| formula | space group | case | expt. | theory | remark | calculated band gap [eV] |
|---|---|---|---|---|---|---|
| HP-clinoenstatite magnesium metasilicate | - | - | MgSiO3 (enstatite, Pbca): band gap = 8.8 eV (300 K, normal-incidence specular reflectance) | DD-RSH-CAM | - | 8.93 |
| Fe₆Al₂PN | C2/m | - | - | HSE | - | 0.00 |
| Mo₂Au intermetallic | I4/mmm | at p = 5 GPa | - | PBEsol+DMFT | - | 0.00 |
| C10H6N4O4 | Fmmm | - | - | r2SCAN+D3(BJ) | - | 2.18 |
| ruthenium monosilicide | P4/nmm | - | RuSi (P213): band gap = 0.26 eV (electrical transport) | TM | - | 0.00 |
| CoZr₄N₅ (cobalt zirconium nitride) | I4/m | collinear AFM, moments changing sign from one (101) plane to the next | - | HISS | - | 0.00 |
| Cs₂TiBr₄I₂ | Immm | - | Cs2TiBr4I2 (alloy, Fm-3m): optical gap = 1.13 eV (indirect optical onset) | HSE | - | 2.30 |
| In₂B₂N₃Sb | Imm2 | - | - | GGA-PBEsol | - | 0.00 |
| RbFeO₆I | P312 | at p = 5 GPa | - | HSE | - | 3.14 |
| CsSbTe₂ | R3m | - | - | HSE | - | 1.10 |
| MoW3S3Se5 | P3m1 | - | - | v2-sregTM | doubtful: the gap is so narrow that the bands may be crossed or inverted | 0.12 |
| ScBi₂Te₄ (scandium bismuth telluride) | R3̄m | - | - | HSE | - | 0.00 |
| BClBrI | P21/m | -0.5% biaxial strain in the (010) plane | - | r2SCAN+D3(BJ) | - | 3.61 |
| PbBi₂Te₂Se₂ | P2/m | uniaxial strain ε = +1.5% along [100] | - | N12-SX | - | 0.85 |
| Li6TaBiO8 | Fmm2 | - | - | SCAN+rVV10 | - | 2.72 |
| BaCaMg₄Sb₄ (barium calcium magnesium antimonide) | Cmmm | - | - | HSE | - | 0.65 |
| BaVNiP₂ (barium vanadium nickel phosphide) | I4̄m2 | - | - | HSE | - | 0.00 |
| CuAlF₆ (copper aluminum fluoride) | P3̄ | - | - | HSE | doubtful | 3.67 |
| TcCuF₆ (technetium copper fluoride) | R3̄ | +1.5% biaxial (0001) strain at constant perpendicular cell length | - | GGA-PBEsol | - | 0.00 |
| Ru₃Ni₂Cu intermetallic | P3m1 | - | - | TM | - | 0.00 |
| Co₃Ag₂Cu₂ intermetallic | Cm | - | - | PBEsol+DMFT | - | 0.00 |
| Ba4Al2Ge2AsP | Pm | - | - | r²SCAN | doubtful: two programs disagree under PBEsol | 0.31 |
| ZrCu₄Mg intermetallic | F4̄3m | - | - | HSE | - | 0.00 |
| C₂As₄O₄Se₃ | C2/c | - | - | optPBE-vdW | - | 0.65 |